Calculated properties

1. TlK2InCl4 (P2/m): PET-OMAD-S (machine-learned potential) mean atomic volume 31.0 Å^3/atom
2. Ge9C (R3m, no. 160), uniaxial strain ε = +1.6% along [0001]: PET-OMAD-S (machine-learned potential) mean atomic volume 20.7 Å^3/atom
3. SrCaGe2 (Amm2, no. 38): MACE-MPA-0 (machine-learned potential) mean atomic volume 27.2 Å^3/atom
4. β-molybdenum disilicide: LDA mean atomic volume 13.0 Å^3/atom [experiment: MoSi2 (I4/mmm): volume = 13.42 Å³/atom (diffraction)]
5. silicon disulfide (P3221, no. 154), at a pressure of 1.5 GPa: HSE06 mean atomic volume 20.9 Å^3/atom [experiment: SiS2 (I-42d) at ambient pressure: volume = 21.34 Å³/atom (diffraction)]
6. RbKAu2SeS (Amm2, no. 38): PBEsol+D3 mean atomic volume 27.5 Å^3/atom
7. PbSiS2Se2 (C2, no. 5): r²SCAN mean atomic volume 28.6 Å^3/atom
8. BeCu2Cl4 (I-42m): r2SCAN+rVV10 mean atomic volume 19.5 Å^3/atom
9. Co2NiAl (P4/mmm, no. 123), at a pressure of 3 GPa: EAM (force field) (remark: doubtful: it relaxed to a cell whose proportions differ from the given one's by over 8%) mean atomic volume 12.0 Å^3/atom
10. cubic titanium trialuminide: PBEsol mean atomic volume 15.4 Å^3/atom
11. TiMoCN (R-3m): r2SCAN+SOC mean atomic volume 10.0 Å^3/atom
12. LuWF6 (Fm-3m, no. 225): PBEsol mean atomic volume 17.9 Å^3/atom
13. Sc4SiSe3 (I4/mmm, no. 139), uniaxial strain ε = -1% along [100]: r²SCAN mean atomic volume 20.3 Å^3/atom
14. InAl3Sb4 (P3m1, no. 156), +2% isotropic strain within the (11-20) plane: PBEsol mean atomic volume 31.3 Å^3/atom
15. YTeF (P4/nmm, no. 129): HSE06 mean atomic volume 25.2 Å^3/atom
16. CdZn2O3 (P3m1, no. 156): HSE06 mean atomic volume 13.3 Å^3/atom